crystal	symmetry	case	method	remark	result	experimental value
Ga2Al2N3As	P3m1	at 20 GPa	PET-MAD-S 1.6 (machine-learned potential)	without LO-TO splitting	highest zone-center phonon frequency 779 cm-1	-
K2VCl3F	Immm	-	PBEsol+DMFT	not the ground state	largest lasting moment of a d shell in the paramagnet 2.965 μB; largest instantaneous moment of a d shell 3.020 μB	-
FrLuSe2	R-3m	-	DFT-PBEsol	-	calculated band gap 1.57 eV	-
SrCaC4N4S4	C2	-	AK13	-	calculated band gap 4.66 eV	-
LaYInAl	F-43m	-	MACE-MPA-0 (machine-learned potential)	-	lowest optical phonon at the zone centre (negative if imaginary) 111.9 cm⁻¹	-
Rh2PtCuAl4	C222	-	DFT-PBEsol	-	elastic Debye temperature 441.4 K	-
ordered Zr0.5Ti0.5S2	P2/m	-	r2SCAN+D3(BJ)	-	lattice constant a 5.761 Å; lattice constant b 3.543 Å; lattice constant c 6.141 Å; density 3.542 g/cm³; mean distance to the nearest neighbour 2.457 Å; mean distance from S to its 3 nearest neighbours 2.492 Å	-
aluminium monosulfide (AlS)	P63/mmc	at 3 GPa	DFT (LDA)	-	calculated smallest direct gap 2.172 eV	-
AlB2-type tantalum diboride	-	-1.2% biaxial strain in the (10-10) plane	DFT-HSE06	-	calculated band gap 0.00 eV	unstrained TaB2 (P6/mmm): band gap = 0 eV (metallic, no gap)
Pd4CuGaAs	P4/mmm	-	DFT-PBEsol	-	phonon-limited resistivity at 300 K 16.6 μΩ cm	-
InB3N4	P-4m2	-	GFN1-xTB (tight binding)	doubtful	mean electron effective mass 0.46 m_e	-
CsAgO2	Pmmm	-	vdW-DF-C09	doubtful: it relaxed to a cell whose proportions differ from the given one's by over 8%	lowest optical phonon at the zone centre (negative if imaginary) 64.17 cm⁻¹	-
Y3ScC2	R-3m	-	LDA (VWN)	doubtful: it includes the strain energy of another functional's geometry	energy of mixing from Y2C and Sc2C in the R-3m structure 16.60 meV/atom	-
WIr4Al5	P4/mmm	-	DFT-PBEsol	-	density of states within about 0.2 eV of the Fermi level 0.421 states/eV per atom; shear modulus (Hill average) 103.8 GPa; Young's modulus (Hill average) 271.3 GPa; elastic constant C11 333.9 GPa; elastic constant C12 207.8 GPa; elastic constant C13 179.4 GPa	-
chalcostibite CuSbS2	Pnma	at 2 GPa	BEEF-vdW	-	volume 21.1 Å³/atom	CuSbS2 (Pnma) at ambient pressure: volume = 20.69 Å³/atom (diffraction)
ordered Zn0.5Cd0.5O2	P21/c	-	DFT-PBEsol	doubtful	mean electron effective mass 1.35 m_e	-
ordered Cd0.2Zn0.8S0.4Te0.6	R3m	+1.6% biaxial strain in the (10-10) plane, other dimensions held	DFT-r2SCAN	-	lowest optical phonon at the zone centre (negative if imaginary) 29.52 cm⁻¹	-
NbPt3	I4/mmm	-	PBEsol+DMFT	-	largest lasting moment of a d shell in the paramagnet 0.106 μB; largest instantaneous moment of a d shell 1.706 μB; mass enhancement of the quasiparticles 1.064	-
TiWCu	P4/nmm	-	PET-MAD-S 1.6 (machine-learned potential)	-	elastic constant C44 87.29 GPa; Poisson's ratio (Hill average) 0.289; longitudinal speed of sound in a polycrystal 4.989 km/s; transverse speed of sound in a polycrystal 2.717 km/s; elastic Debye temperature 369.3 K	-
Cu7AgP4	P-43m	-	DFT-PBEsol	-	bulk modulus 134 GPa	-
germanium disulphide (GeS2)	I-42d	-	AM05	-	calculated band gap 2.56 eV	GeS2 (phase not stated): band gap = 3.4 eV
Lu2ZnIn	P4/mmm	-	SevenNet-l3i5 (machine-learned potential)	doubtful: it relaxed to a cell whose proportions differ from the given one's by over 8%	volume 23.4 Å³/atom	-
Li2NaInCl6	R3	-	DFT-HSE06	-	lattice constant a 6.548 Å; lattice constant c 18.08 Å; density 2.704 g/cm³; mean distance to the nearest neighbour 2.524 Å; shortest distance from Na to its first shell of neighbours 2.723 Å; longest distance from Na to its first shell of neighbours 2.884 Å	-
Sn2TiS3Se3	P3m1	at 2 GPa	rVV10	without LO-TO splitting	highest zone-center phonon frequency 329 cm-1	-